Calculations on GaCo2Mg3 (Fd-3m) with GGA-PBE yield a formation enthalpy of -0.14 eV per atom.
Calculations on Pb4SSe2Te (C2/m) (-1% uniaxial deformation along [010]) with GGA-PBEsol yield a longest center-to-vertex distance in the Se coordination polyhedron of 3.075 Å and a mean transverse strain ε_trans of 0.328 %.
Calculations on Mg4SiGe (P4/mmm) with r²SCAN yield a calculated smallest direct gap of 0.408 eV.
Calculations on VW3Ge4Si4 (Imm2) (at 7.5 GPa) with GGA-PBE yield a mean atomic volume of 13.9 Å3/atom.
With r²SCAN, we obtain for GaAlAsBi (I2_12_12_1) a longest center-to-vertex distance in the Al coordination polyhedron of 2.727 Å.
With GGA-PBE, we obtain for Mg2ZnO3 (C2/m) (+0.75% biaxial strain in the (001) plane) a calculated Eg of 2.59 eV.
With GGA-PBE, we obtain for GeSiO4 (F-43m) a mean atomic volume of 19.1 Å3/atom.
With SevenNet-l3i5 (machine-learned potential), we obtain for PbInNa2 (F-43m) an elastic modulus C11 of 20.21 GPa, an elastic modulus C12 of 20.79 GPa and an elastic modulus C44 of 2.02 GPa.
With GGA-PBE, we obtain for GeSi3 (P3m1) a lowest zone-centre optic mode frequency (negative when imaginary) of 88.96 1/cm.
With PBE+D3(BJ), we obtain for PtTiS2Se2 (P2/m) (in the unit cell of SnPtS2Se2) (remark: doubtful) a density of states within about 0.2 eV of the Fermi energy of 0.332 states/eV per atom.
With GGA-PBEsol, we obtain for indium bismuthide (Immm) a cell length a of 3.269 Å, a b-axis lattice constant of 5.719 Å, a lattice constant c of 6.209 Å, a mass density of 9.263 g/cm^3, an average nearest-neighbor distance of 3.105 Å and a minimum distance from Bi to any other atom of 3.105 Å.
Calculations on HfTiO4 (Pc) (+1% uniaxial strain along [100], other dimensions held) with GGA-PBE yield a strain energy of 1.023 meV atom⁻¹ and a uniaxial stress σ (positive in tension) of 3.432 GPa.
Calculations on AgBiO2 (C2/c) (on the lattice of NaBiO2) with revPBE yield a calculated Eg of 0.81 eV.
With MACE-MPA-0 (machine-learned potential), we obtain for Ba2AlNbO6 (P4/mmm) a formation enthalpy of -2.96 eV per atom.
With DFT-LDA, we obtain for GaBNP (P3m1) (at 1 GPa) a density of states within about 0.2 eV of the Fermi energy of 0.147 states/eV per atom.
Calculations on molybdenum monocarbide (F-43m) with rev-vdW-DF2 yield a mean atomic volume of 12.9 Å3/atom.
Calculations on Co6LiP4 (P-6m2) ((11-20) biaxial strain, ε = -1%) with PET-OMAD-S (machine-learned potential) yield a mean atomic volume of 10.7 Å3/atom.
With rSCAN, we obtain for Ti3Si5C8 (P-4) a mean atomic volume of 11.3 Å3/atom.
With r²SCAN, we obtain for ScLiAg2Cl6 (Fm-3m) (in the unit cell of Na2LiScCl6) a calculated Eg of 2.19 eV.
With GGA-PBEsol, we obtain for AlScN2 (P-3m1) ((0001) biaxial strain, ε = +0.75%) a strain energy of 1.798 meV atom⁻¹ and an average in-plane normal stress (+ tensile, − compressive) of 4.116 GPa.
Calculations on TaW3 (Ama2) (+2.25% uniaxial strain along [001]) with EAM (force field) yield a mean atomic volume of 17.2 Å3/atom.
Calculations on BiPbO2 (P63/mmc) (on the lattice of AuPbO2) with GGA-PBE yield an average nearest-neighbor distance of 2.245 Å and an average of the 2 shortest interatomic distances from the Bi site of 2.209 Å.
Calculations on β-tin telluride ((001) biaxial strain, ε = +3%) with GGA-PBEsol yield a mean atomic volume of 32.9 Å3/atom. In experiments on unstrained SnTe (Fm-3m), the volume is 31.45 Å³/atom (diffraction).
Calculations on a two-dimensional crystal of WNbS2Se2 with GGA-PBEsol (remark: doubtful) yield a vacuum work function of 5.39 eV.